{"compound": "orthorhombic SnAl2O5", "space_group": "Cmcm", "method": "r2SCAN+rVV10", "ρ [g/cm^3]": 4.82, "formation energy with respect to competing phases [meV per atom]": 110, "cohesive energy [eV/atom]": 5.88}
{"compound": "La18Ni12O41", "space_group": "Cm", "method": "r2SCAN+U", "net magnetic moment μ [μB per atom]": 0.00}
{"compound": "(20-21) hexagonal Y2CuGeBi surface", "space_group": "P63/mmc", "method": "r²SCAN", "surface energy [J m-2]": 1.12}
{"compound": "(21-30) hexagonal CoZr6As2 surface", "space_group": "P-62m", "system": "spin-restricted", "method": "r2SCAN+rVV10", "surface energy [J m-2]": 1.95}
{"compound": "BaCaNi3Ge2", "space_group": "Pmma", "method": "r²SCAN", "net magnetic moment μ [μB per atom]": 0.00}
{"compound": "ZnBeO2", "space_group": "I-42d", "system": "(110) surface", "method": "the study of adsorption in HSE06 (starting from r2SCAN's structures)", "F adsorption energy (HSE06) [eV]": 1.543}
{"compound": "orthorhombic NbLaN2", "space_group": "Pnma", "method": "HSE", "calculated Eg [eV]": 0.00}
{"compound": "orthorhombic WY3O7", "space_group": "C2221", "method": "r²SCAN", "remark": "the magnetic order is undecided", "net magnetic moment μ [μB per atom]": 0.09}
{"compound": "rhombohedral MgPbSr3O6", "space_group": "R-3c", "system": "spin-restricted", "method": "r²SCAN", "formation energy [eV/atom]": -2.50}
{"compound": "monoclinic BiAsTe3", "space_group": "P21/m", "method": "r2SCAN+rVV10", "formation energy [eV/atom]": -0.08}
{"compound": "orthorhombic GaKTe2", "space_group": "Fdd2", "method": "HSE", "calculated Eg (direct) [eV]": 2.31, "ρ [g/cm^3]": 4.08}
{"compound": "cubic Pb15SrSe16", "space_group": "Im-3m", "method": "r2SCAN+rVV10", "net magnetic moment μ [μB per atom]": 0.00}
{"compound": "tetragonal AgNiLu2", "space_group": "P4/mmm", "method": "r²SCAN", "net magnetic moment μ [μB per atom]": 0.00}
{"compound": "Ga8As7N", "space_group": "F-43m", "method": "r²SCAN", "shear elastic modulus [GPa]": 47, "modulus of elasticity in tension [GPa]": 117}
{"compound": "orthorhombic GaTmS3", "space_group": "Ama2", "method": "HSE06+D3", "ρ [g/cm^3]": 4.71, "formation energy with respect to competing phases [meV per atom]": 68}
{"compound": "rhombohedral Bi3SbTe6", "space_group": "R-3m", "method": "r2SCAN+D4", "B0 [GPa]": 27}
{"compound": "tetragonal Zn4Cd4Mg7PbS16", "space_group": "I-4", "system": "spin-restricted", "method": "r2SCANh", "cell volume per atom [A^3/atom]": 23.1}
{"compound": "(1 0 -1) triclinic In32PtHg7Se24 surface", "space_group": "P1", "method": "r2SCAN+rVV10", "surface energy [J m-2]": 0.46}
{"compound": "U2Mo", "space_group": "I4/mmm", "method": "r2SCAN+rVV10", "ρ [g/cm^3]": 16.92, "formation energy with respect to competing phases [meV per atom]": 100, "cohesive energy [eV/atom]": 5.91, "DOS at EF [per eV per atom]": 1.49}
{"compound": "half-Heusler RhTiSb", "system": "neutral Sb-site vacancy", "method": "r²SCAN", "total magnetic moment change ΔM upon vacancy formation [μB]": 1}
{"compound": "(10-10) hexagonal Ti3InN2 surface", "space_group": "P63/mmc", "method": "the study of adsorption in HSE06+D4 (starting from r2SCAN's structures)", "H adsorption energy (HSE06+D4) [eV]": -0.64, "OH adsorption energy (HSE06+D4) [eV]": -1.64, "hydrogen adsorption energy minus OH adsorption energy from HSE06 with the D4 dispersion correction [eV]": 1.00}
{"compound": "monoclinic RuHg7Cu16Si8Te24S8", "space_group": "Cm", "method": "r2SCAN+rVV10", "ρ [g/cm^3]": 6.32, "formation energy with respect to competing phases [meV per atom]": 84, "cohesive energy [eV/atom]": 3.32}
{"compound": "cubic Ga2HgO4", "space_group": "Fd-3m", "system": "neutral O-site vacancy, under oxygen-rich conditions", "method": "r²SCAN", "formation enthalpy [eV]": 2.46}
{"compound": "tetragonal PaInO4", "space_group": "I41/amd", "method": "HSE", "calculated Eg [eV]": 3.94}
{"compound": "HgPo", "space_group": "Fm-3m", "method": "r2SCAN+rVV10", "cell volume per atom [A^3/atom]": 29.9, "experimental value": "volume 30.52 Å³/atom (diffraction)"}
{"compound": "monoclinic Ta2Zr2C3", "space_group": "C2/m", "system": "neutral C-site vacancy", "method": "r²SCAN", "vacancy formation energy of the most electronegative element [eV]": 2.25, "total magnetic moment change ΔM upon vacancy formation [μB]": 0.00}
{"compound": "Rb24HgCd7I40", "space_group": "I-4m2", "method": "HSEsol", "net magnetic moment μ [μB per atom]": 0.00}
{"compound": "(0 1 -1) triclinic Ga8Cd15PbAg8S32 surface", "space_group": "P1", "method": "r²SCAN", "surface energy [J m-2]": 0.31}
{"compound": "GdTaO4", "space_group": "P2/c", "method": "r2SCAN+rVV10", "shear elastic modulus [GPa]": 77, "modulus of elasticity in tension [GPa]": 199}
{"compound": "monoclinic Sn5Se7", "space_group": "P21/m", "method": "DD-r2SCANH with spin-orbit coupling", "bandgap difference (lowest direct − fundamental, DD-r2SCANH) [eV]": 0.07}
{"compound": "(0 1 0) orthorhombic Nb2SrO4 surface", "space_group": "Pbcm", "method": "r2SCAN+rVV10", "χ (semilocal DFT) [eV]": 0.95, "E_vac − E_VBM (semilocal DFT) [eV]": 2.25}
{"compound": "(0 4 1) orthorhombic CoZr3 surface", "space_group": "Cmcm", "method": "r²SCAN", "work function [eV]": 3.46}